First-principles data

With PBE, we obtain for Ni5Pt (space group #47) (under uniaxial strain of -2% in the [001] direction) a D(E) averaged from about 0.2 eV below to about 0.2 eV above E_F of 1.614 states/eV per atom, a spin polarization around the Fermi energy of -75.04 %, a maximum site-projected spin moment of 0.691 μ_B, a strain energy per atom of 3.662 meV per atom and a uniaxial stress σ (positive in tension) of -5.144 GPa.
With PBEsol, we obtain for AgAlF5K (space group #47) ([001], [100] shear strain component = +3.38%) an electron effective mass of 0.65 m0.
Calculations on Hf3ZrS6Se2 (space group Pm) (+4.5% biaxial strain in the (001) plane, other dimensions held) with optB86b-vdW yield a calculated E_g^dir of 0.897 eV.
Calculations on C2GeSn3 (space group #44) with PET-MAD-S 1.6 (machine-learned potential) yield a lowest Γ-point phonon frequency excluding acoustic modes (imaginary reported as negative) of 46.05 cm-1.
With PBE, we obtain for HgMgSeTe (space group #156) an enthalpy of formation of -0.62 eV atom⁻¹.
With PBE, we obtain for HfRuN2 (space group P-6m2) (on the lattice of HfZrN2) a D(E) averaged from about 0.2 eV below to about 0.2 eV above E_F of 0.905 states/eV per atom.
With MACE-MPA-0 (machine-learned potential), we obtain for D022 Ni3V (at p = 4.5 GPa) a volume of 11.1 A^3/atom. As measured, Ni3V (I4/mmm) at ambient pressure has a volume of 11.31 Å³/atom (diffraction).
With PET-OMat-S (machine-learned potential), we obtain for As3Ga6PSb2 (space group #1) ((001) biaxial strain, ε = -1.5%) a volume of 24.6 A^3/atom.
Calculations on α-W with PBEsol yield a volume of 15.7 A^3/atom. Measurements on it find a volume of 15.85 Å³/atom (298 K, diffraction).
With PET-OMAD-S (machine-learned potential), we obtain for C2HfSi (space group #8) (remark: without LO-TO splitting) an ω_max(Γ) of 818 cm-1.
Calculations on Ba2H3NO6 (space group #189) (under uniaxial strain of +1% in the [0001] direction) with PBE+D4 yield an electron effective mass of 3.99 m0.
Calculations on O4SiSn (space group #51) (at p = 6 GPa) with PBEsol+D3(BJ) yield a calculated E_g^dir of 2.653 eV.
Calculations on AlIn5N6 (space group #157) with r²SCAN yield a volume of 14.6 A^3/atom.
With r²SCAN, we obtain for Pb2TeS (space group P4/mmm) a Voigt–Reuss–Hill shear modulus of 28.04 GPa, an isotropic Young's modulus in the Voigt–Reuss–Hill (VRH) scheme of 70.45 GPa, an elastic tensor component C11 of 85.22 GPa, an elastic tensor component C12 of 49.02 GPa and an elastic tensor component C13 of 10.51 GPa.
With LDA (VWN), we obtain for MoP (space group #194) (starting prototype: NiAs) (remark: doubtful: it includes the strain energy of another functional's geometry) an E − E(WC-type) of 57.72 meV per atom.
Calculations on MoS8W3 (space group #187) ([1-100], [0001] shear strain component = +2.25%) with PBE+D3(BJ) yield a calculated E_g of 0.83 eV. When Mo0.25W0.75S2 (alloy, P63/mmc) is measured, the optical gap is 1.9 eV (1 layer, reflectance contrast at room temperature).
Calculations on SnSi4 (space group R3m) (on the lattice of GeSi4) with PET-OMat-S (machine-learned potential) (remark: without LO-TO splitting) yield an ω_max(Γ) of 520 cm-1.
With GFN1-xTB (tight binding), we obtain for GeN8Si4Sn (space group #6) ((001) biaxial strain, ε = -1%) a volume of 11.6 A^3/atom.
With PBE, we obtain for a 2D slab of S2V (uniaxial ε = +1.5% along the shortest lattice translation) an electron affinity (EA) of 5.81 eV.
With HSE06, we obtain for a 2D slab of S6TiZr (isotropic in-plane strain of +4.5%) a calculated E_g^dir of 1.698 eV.
With MACE-MPA-0+D3(BJ) (machine-learned potential), we obtain for MgN2Sn (space group #156) ((0001) biaxial strain, ε = -2%) a volume of 13.8 A^3/atom.
Calculations on Hf3N4Zr (space group #139) ((110) biaxial strain, ε = +2.4%) with PBEsol yield a D(E) averaged from about 0.2 eV below to about 0.2 eV above E_F of 0.322 states/eV per atom.
Calculations on C4GeSn5 (space group #160) (at p = 10 GPa) with LDA yield a D(E) averaged from about 0.2 eV below to about 0.2 eV above E_F of 0.134 states/eV per atom.
With HSE06@PBE, we obtain for Ga3O6Y (space group #146) ((0001) biaxial strain, ε = -3%) a calculated E_g^dir of 4.672 eV.